Simulation summary

Crystal; Space group; System; Method; Remark; Result; lab value
L10 FeNi; -; -; PBEsol+SOC; -; net magnetic moment μ 1.6 Bohr magnetons per atom; FeNi (alloy, Fm-3m): saturation moment per atom 1.64 μB (magnetic induction)
Zr2VW3; P4/mmm; -; PBEsol; -; lowest ω_opt(Γ) (< 0 if imaginary) 48.87 cm-1; -
C2HgN2Se2; C2/m; at p = 2 GPa; TM; -; electron effective mass 0.75 m_e; -
PtTaS2Te2; P3m1; -; LDA; doubtful: it includes the strain energy of another functional's geometry; formation energy per atom -0.5 eV atom⁻¹; -
Fe5Ir; Cmmm; at 2.5 GPa; PBEsol; -; volume 12 Å³/atom; -
CrSbO4; Cmmm; -; CHGNet 0.3.0 (machine-learned potential); -; "Hill shear modulus 61.19 GPa; modulus of elasticity (Hill average) 163.1 GPa; Poisson's ratio ν_H in the Hill approximation 0.333; polycrystalline longitudinal elastic wave velocity v_l 6.472 km/s; S-wave velocity of the polycrystalline material 3.240 km/s; Θ_D (elastic) 482.4 K"; -
Hf3Zr2TiCu6; Cmm2; -; PET-MAD-S 1.6 (machine-learned potential); -; K_0 115 GPa; -
LiCa4TaNb2O12; I4/mmm; -; LDA; doubtful: it includes the strain energy of another functional's geometry; formation energy per atom -3.1 eV atom⁻¹; -
In (indium); I4/mmm; -; LDA; -; volume 25 Å³/atom; volume 25.49 Å³/atom (diffraction)
FeAu2Ga; Fm-3m; -; PBEsol; not the ground state; "density ρ 14.08 g/cc; mean nearest-neighbour (NN) spacing 2.710 Å; lattice parameter a 6.258 Å; ⟨d_NN⟩ (Au site, 12-fold coordination) 2.849 Å"; -
C5H5FIN; P21/m; at p = 4.5 GPa; rVV10; doubtful; direction-averaged hole mass m_h (harmonic mean) 1.388 m_e; -
H3Se2; P1; -; rev-vdW-DF2; -; "Hill shear modulus 5.05 GPa; modulus of elasticity (Hill average) 12.64 GPa; Poisson's ratio ν_H in the Hill approximation 0.250"; -
IrAg7; Fm-3m; -; HSE06; -; electronic density of states near the Fermi level (within about 0.2 eV) 0.315 states/eV per atom; -
Cs2CdSnTeSe3; P21; -; PBEsol; -; "direction-averaged hole mass m_h (harmonic mean) 0.626 m_e; ΔE vs. Cm order -2.293 meV per atom"; -
Na2PdCl6 (sodium hexachloropalladate(IV)); R-3; -; r²SCAN+D3(BJ); -; "Hill shear modulus 10.65 GPa; modulus of elasticity (Hill average) 27.31 GPa; elastic stiffness c11 42.46 GPa; elastic stiffness c12 17.10 GPa; elastic stiffness c13 12.76 GPa"; -
alpha-CO; P213; -2.4% uniaxial strain along [001]; rev-vdW-DF2; -; computed smallest direct gap 5.766 eV; -
ScSb3Se4Te2; Cm; -; PET-OMat-S+D3(BJ) (machine-learned potential); -; formation energy per atom -0.5 eV atom⁻¹; -
Mo5Ge3; I4/mcm; -; HSE06; -; volume 15 Å³/atom; -
SrPtSb; P63/mmc; -; HSE06; -; formation energy per atom -1.1 eV atom⁻¹; -
χ-WCo3; -; (10-10) biaxial strain, ε_∥ = +1.6%, ε_⊥ = 0; PBEsol; -; "mean nearest-neighbour (NN) spacing 2.481 Å; shortest Co–neighbor distance in the first coordination shell 2.464 Å; longest Co bond length in the first coordination shell 2.639 Å"; -
Ga4AlInN6; R3; -1% biaxial strain parallel to (11-20); SevenNet-0 (machine-learned potential); -; volume 12 Å³/atom; -
Ba2CoNiSb2; P-6m2; -; MACE-MPA-0 (machine-learned potential); -; lowest ω_opt(Γ) (< 0 if imaginary) 50.79 cm-1; -
K3In2Br5; I4/mmm; (100) biaxial strain, ε_∥ = -3.6%, ε_⊥ = 0; evGW@r²SCAN; -; computed band-gap energy 2.9 eV; -
Pt2Al; Pnma; +1.2% biaxial strain parallel to (010); PBEsol; -; volume 15 Å³/atom; -
Sc2AsS; R-3m; -; HSE06; -; computed band-gap energy 0.0 eV; -
RuCuAl4; P4/mmm; +1.5% biaxial strain parallel to (001); r²SCAN; -; volume 17 Å³/atom; -
Ba2Au2AsSb; P-6m2; -; MACE-MPA-0 (machine-learned potential); -; volume 30 Å³/atom; -
MgCd3Se3Te; Amm2; on the lattice of MgZn3Se3Te; PBEsol; doubtful: a control may not isolate what it is meant to, or may not be quite as described; computed band-gap energy 0.7 eV; -
Au2Ag3; Immm; -; EAM (force field); without LO-TO splitting; maximum zone-center phonon frequency (no LO-TO splitting) 158 cm-1; -
Ba2PtCoSb2; P-6m2; -; r²SCAN; -; net magnetic moment μ 0.4 Bohr magnetons per atom; -
Cd2FeHgTe4; Pmm2; [010] axis strained uniaxially by +2.25%; HISS; -; net magnetic moment μ 0.0 Bohr magnetons per atom; -
Ti2ZrMoSe8; C2/m; +3% biaxial strain parallel to (100); r²SCAN+rVV10; -; net magnetic moment μ 0.2 Bohr magnetons per atom; -